First-principles data

The neutral Vac_Al defect (site 1 of 2) in ScGaAl2O6 in R3, no. 146 (40-atom simulation cell, with respect to the elemental phases) was studied in SevenNet-0 (machine-learned potential), where its E_f equals 11.96 eV.
Within PBE+D3(BJ), a (110) slab of sinoite (Si2N2O) (thickness t = 4.7 Å) is found to have an IP of 6.55 eV.
Within r2SCAN meta-GGA, the neutral Vac_Ge defect in HfGeO4 in C2/c, no. 15 (supercell of 24 atoms) is found to have a mean outward relaxation of the nearest neighbours around the defect of 0.121 angstrom and a max. displacement of host atoms of 0.130 angstrom.
Experimentally, NbNi3 (Pmmn) has a formation enthalpy of -130 kJ/mol (give or take 0.049, by calorimetry). Within optB86b-vdW, delta-NbNi3 (remark: doubtful: it includes the strain energy of another functional's geometry) is found to have an E_form of -0.30 eV atom⁻¹.
Within DFT (PBE), the neutral Pb_Ti defect (site 2 of 2) in Ti6GaPb in P-6m2, no. 187 (supercell of 24 atoms) is found to have a N(E) within ~0.4 eV of E_F of 1.183 states/eV per atom.
The (110) surface of chalcopyrite CuGaTe2 in I-42d (6.4 Å film) was studied in r2SCAN meta-GGA, where its surface formation energy equals 0.36 J/m^2.
the Ga3Al2As5 (11-20) surface in R3m, no. 160 (thickness t = 4.1 Å) was studied in PBE+D3(BJ) (remark: doubtful: it includes the strain energy of another functional's geometry), where its surface formation energy equals 0.74 J/m^2.
RuNi7Si4 in C2/m was studied in PET-OMat-S (machine-learned potential), where its E_form equals -0.50 eV atom⁻¹.
A 2D slab of 2H-WSSe (thickness of 2 layers) was studied in rev-vdW-DF2, where its hole eff. mass (directional harmonic avg.) equals 1.077 m_0.
Within DFT (PBE), the LiBC (11-20) surface in P6_3/mmc, no. 194 (thickness t = 4.1 Å) is found to have an IP of 3.78 eV.
the rock-salt HfN (110) surface in Fm-3m, no. 225 (thickness t = 8.0 Å) was studied in PET-MAD-S 1.6 (machine-learned potential), where its surface formation energy equals 2.85 J/m^2.
Within r²SCAN+rVV10, a sheet of Sn2S3Se in Pmc21 (1 layer) is found to have a theoretical electronic band gap of 1.36 eV.
I substituting for Cl (9-fold site) in BaSrF2Cl2 in Imma (1 in 8) was studied in DFT (PBE), where its substitutional energy equals 1.49 eV.
Within DFT (PBE), the Si_N defect in ScGaN2 in R-3m, no. 166 (7.14% Si-doped) (remark: doubtful) is found to have a M_tot per cell of 0.310 μ_B and a maximum spin magnetic moment on a single atom of 0.046 μ_B.
A neutral In vacancy (site 2 of 2) in In2AlN3 in Cmc21 (24-atom cell) was studied in DFT (PBEsol), where its M_tot per cell equals 3.001 μ_B.
Within MACE-MPA-0 (machine-learned potential), Na2AlGaSi4O12 in C2, no. 5 is found to have a bulk modulus of 118 GPa.
Within rVV10, the TaVP2 (100) surface in Imm2, no. 44 (thickness t = 9.6 Å) is found to have a vacuum work function of 4.92 eV.
When LaAlO3 (R-3c) is measured, the band gap is 5.6 eV (single crystal, optical measurement). Within HSE06@PBE, rhombohedral LaAlO3 is found to have a theoretical electronic band gap of 5.94 eV.
the InAl2NP2 (11-20) surface in P3m1, no. 156 (thickness t = 3.7 Å) was studied in DFT-LDA, where its CBM depth below vacuum equals 3.82 eV.
Within MACE-MPA-0 (machine-learned potential), the neutral Zn_In defect in ScZnInO4 in R3m, no. 160 (28-atom simulation cell, with respect to the elemental phases) is found to have an E_f of 1.63 eV.
Al3GaSb4 in P-43m, no. 215 was studied in PET-MAD-S 1.6+D3(BJ) (machine-learned potential), where its mixing energy relative to AlSb and GaSb in the F-43m structure equals 4.212 meV atom⁻¹.
Within revPBE+SOC, TaMoW2CN3 in P3m1, no. 156 is found to have a N(E) within ~0.4 eV of E_F of 0.318 states/eV per atom.
Experiment gives the (110) surface of InP (F-43m) an ionisation energy of 5.85 eV ((110) face, photoemission). The (110) surface of zinc-blende InP in F-43m (12.6 Å film) was studied in HSE06@PBE, where its IP equals 5.57 eV.
The (10-10) surface of RuAl2 in P-3m1 (9.9 Å film) was studied in DFT (PBEsol), where its vacuum work function equals 4.35 eV.